crystal, space group, case, functional, remark, result, observed
Mn2Pt3Au3, Pmmm, -, DFT-PBEsol, -, density 17.31 g/cm³; mean distance to the nearest neighbour 2.758 Å; lattice constant a 3.963 Å; lattice constant b 4.002 Å; lattice constant c 7.776 Å; mean distance from the Pt site to its 12 nearest neighbours 2.788 Å, -
orthorhombic FeCeGe2, Cmcm, -, r2SCAN+rVV10, -, density of states within about 0.2 eV of the Fermi level 1.197 states/eV per atom, -
BeAu2GeSe4, Ama2, on the lattice of BeAg2GeSe4, DFT-PBEsol, -, mean distance to the nearest neighbour 2.332 Å; mean distance from the Au site to its 4 nearest neighbours 2.566 Å, -
orthorhombic SnC6Si, Amm2, +2% uniaxial strain along [010], r2SCAN+rVV10, -, longest distance from Sn to its first shell of neighbours 2.216 Å; mean transverse strain -0.536 %, -
cubic GeTe, Fm-3m, at 2 GPa, SCAN+rVV10, -, volume 25.0 Å³ per atom, GeTe (Fm-3m) at ambient pressure: volume = 26.81 Å³/atom (diffraction)
triclinic Co7PdPt4, P-1, -, PET-OMat-S (machine-learned potential), -, volume 13.0 Å³ per atom, -
Mn4N, Pm-3m, -1.5% biaxial strain in the (110) plane, DFT (LDA), -, volume 9.5 Å³ per atom, unstrained Mn4N (Pm-3m): volume = 11.57 Å³/atom (diffraction)
ScCuS2, R-3m, -, B1WC, -, calculated smallest direct gap 3.122 eV, ScCuS2 (P3m1): smallest direct gap = 2.3 eV (optical absorption)
Ruddlesden-Popper SnBa2O4, -, +1% uniaxial strain along [110], PET-OMAD-S (machine-learned potential), -, "energy relative to the unstrained cell 0.740 meV/atom; uniaxial stress, positive in tension 1.435 GPa", -
orthorhombic MnCoSi, Pnma, +2% biaxial strain in the (001) plane, DFT-PBEsol, -, calculated band gap 0.00 eV, -
cubic Sn3Fe13, Pm-3m, -, DFT-PBEsol, -, volume 12.5 Å³ per atom, -
monoclinic Al2SeSCl2, Pm, -2.4% uniaxial strain along [010], MN12-SX, -, calculated smallest direct gap 4.912 eV; hole mass (harmonic mean over directions) 0.616 m_e; median energy of the optical transitions 8.822 eV, -
η-Sn4Au, Ccce, started as Aea2, DFT-PBEsol, -, density of states within about 0.2 eV of the Fermi level 0.443 states/eV per atom; energy relative to the Ccce structure 0.000 meV/atom, -
orthorhombic Al3PtTi2, Cmmm, +3% shear strain between [100] and [010], PBEsol+DMFT, -, largest lasting moment of a d shell in the paramagnet 0.280 μB; largest instantaneous moment of a d shell 1.648 μB; mass enhancement of the quasiparticles 1.240, -
rhombohedral GaAsO3, R3m, -, DFT (LDA), doubtful: the cell is unstable against strain in DFT, elastic constant C44 12.00 GPa; Poisson's ratio (Hill average) 0.405; longitudinal speed of sound in a polycrystal 5.130 km/s; transverse speed of sound in a polycrystal 2.053 km/s; elastic Debye temperature 302.8 K, -
monoclinic ZrMgAg2SeS3, Pm, -, TASK, -, calculated band gap 1.52 eV, -